[PET-MAD-S 1.6+D3(BJ) (machine-learned potential)] monoclinic Ga7P2As3Sb2 (space group Cm): θ_D^el = 322.9 K
[vdW-DF2] PtZr3S6Se2 (space group R-3m): ΔH_f = -1.27 eV atom⁻¹
[vdW-DF3-opt1] cubic Mg6SnSiNF (space group F-43m): ΔH_f = -0.76 eV atom⁻¹
[r2SCAN] SrAuAs (space group P-6m2), +2.4% biaxial strain in the (0001) plane: atomic volume = 25.9 Å^3/atom
[r²SCAN+D3(BJ)] orthorhombic C4H6I2N2Zn (space group Cmcm), pressure: 8 GPa (remark: without LO-TO splitting): highest optical phonon frequency at Γ = 3265 cm-1
[PBEsol] α-cristobalite GeO2 (space group P41212), -0.8% uniaxial strain along [110]: electron band mass = 0.45 m₀
[r2SCAN] orthorhombic Pd6CoAl2 (space group Fmmm), (001) biaxial strain, ε = -1%: calculated bandgap energy = 0.00 eV
[PBEsol] InAs (space group P63mc), on the lattice of InSb (remark: without LO-TO splitting): highest optical phonon frequency at Γ = 159 cm-1 [measured: unstrained InAs (zinc blende, F-43m): highest zone-centre phonon 218.7 cm⁻¹ (300 K, micro-Raman backscattering)]
[MEAM (force field)] Co3Ni (space group P-6m2), -0.5% biaxial strain in the (0001) plane: E_strain = 0.651 meV per atom, mean in-plane stress (negative in compression) = -1.919 GPa
[r2SCAN] orthorhombic V5Ir (space group Cmmm), pressure: 6 GPa: a = 4.266 Å, b-axis length = 12.43 Å, unit cell dimension c = 2.934 Å, ρ = 9.538 g/cm3, avg. NN distance r_NN = 2.522 Å, shortest Ir nearest-neighbour distance = 2.582 Å
[PBEsol] Ta3Rh5 (space group Cmmm), +2.4% biaxial strain in the (010) plane: atomic volume = 15.3 Å^3/atom
[HISS] rhombohedral Cd4BeSTe4 (space group R3m): calculated bandgap energy = 1.66 eV
[HSEsol] NbRu5Al4 (space group P4/mmm): K_0 = 243 GPa
[r²SCAN+SOC] hexagonal ZnZrPd2 (space group P63/mmc), cell parameters taken from MgZrPd2: DOS within ~0.2 eV of E_F = 0.562 states/eV per atom
[HSE06+D3] C2H6Hg (space group P21/c), at 1 GPa (remark: doubtful): electron band mass = 1.08 m₀
[PBEsol+DMFT] NbPd5Si (space group P4/mmm): calculated bandgap energy = 0.00 eV
[LDA] cubic FeCr2S4 (space group Fd-3m), uniaxial strain ∥ [001]: +1%: net spin moment = 0.29 μB/atom [measured: unstrained FeCr2S4 (spinel, Fd-3m): saturation moment per atom 0.227 μB]
[PBEsol] orthorhombic Pb3SnS4 (space group Cmmm): atomic volume = 25.2 Å^3/atom
[r2SCAN] tetragonal GdZn2SiGe (space group I4mm) (remark: doubtful: it includes the strain energy of another functional's geometry): energy relative to the ordered P4/mmm structure = 6.445 meV per atom
[MVS] Fe5Sn (space group Cmmm): net spin moment = 2.18 μB/atom
[PBEsol+DMFT] rhombohedral Mo3Co3Cu (space group R3m): long-time d-shell moment in the paramagnet (maximum over sites) = 0.435 Bohr magnetons, largest instantaneous d-electron local moment = 1.756 Bohr magnetons, mass enhancement factor = 1.563
[revM11] K3TaSeTe3 (space group R3m), +1% uniaxial strain along [0001], other dimensions held: calculated smallest direct gap = 6.275 eV
[r2SCAN] tetragonal PbGeS2 (space group P4/mmm): ΔH_f = -0.32 eV atom⁻¹
[PET-MAD-S 1.6 (machine-learned potential)] orthorhombic HfPtGe (space group Pnma): Hill shear modulus = 62.94 GPa, Hill-averaged Young's modulus = 167.7 GPa, polycrystalline Poisson's ratio ν (Hill average) = 0.332, polycrystalline longitudinal sound velocity = 4.125 km s⁻¹, polycrystalline shear wave velocity = 2.068 km s⁻¹, θ_D^el = 269.8 K